In3GaAl4SbAs7 in Pm, +3.6% biaxial strain in the (100) plane | r²SCAN0 | calculated band gap 1.43 eV
CdPo in F-43m | DFT-HSE06 | volume 38.6 Å³/atom; vs experiment: volume 37.01 Å³/atom (diffraction)